First-principles data

[r²SCAN] Cr3Si (space group No. 225) (remark: doubtful): bulk modulus = 120 GPa
[r2SCAN+D3(BJ)] C34H26 (space group No. 2), external pressure of 1 GPa: average volume per atom = 8.7 Å^3/atom; vs expt.: C34H26 (P-1) at ambient pressure: volume = 10.18 Å³/atom (293 K, diffraction)